r2SCAN predicts that HfTa2AlC4 (P1) (P1 order with 58% unlike pairs) has a mean atomic volume of 11.1 Å3/atom.
In the lab, AlCr2 (I4/mmm) shows an ordered moment of 0.9 μB (for Cr, neutron diffraction). WC predicts that trigonal AlCr$_2$ (#164) (up-up-down spin configuration) has a maximum local spin moment of 0.000 μ_B and an energy relative to the ferromagnetically initialized state of 0.000 meV per Cr atom.
r2SCAN predicts that Rb2PbS2 (Ibam) has a hole effective mass (harmonic mean over directions) of 2.933 m_e.
SCAN gives orthorhombic WAs (#63) (under biaxial strain of -3% in the (001) plane) a near-Fermi-level density of states (DOS, window half-width ≈ 0.4 eV) of 0.571 states/eV per atom.
revTPSS predicts that orthorhombic ordered GeS$_{0.25}$Se$_{0.25}$Te$_{0.5}$ (#42) (remark: doubtful: it includes the strain energy of another functional's geometry) has a formation energy of -0.13 eV/atom.
In the lab, unstrained MnSO4 (Cmcm) shows an ordered moment of 4.8 μB (for Mn, 4.2 K, neutron powder diffraction). optB86b-vdW predicts that alpha-manganous sulfate (under biaxial strain of -1.2% in the (001) plane) has a maximum local spin moment of 4.532 μ_B.
rVV10 gives monoclinic C$_{10}$H$_{24}$P$_2$O$_4$ (#12) (uniaxial [001] strain of +1%) a mean atomic volume of 9.3 Å3/atom.
mBEEF gives rhombohedral ordered In$_{0.8}$Ga$_{0.2}$As$_{0.8}$P$_{0.2}$ (#160) a mean atomic volume of 26.9 Å3/atom.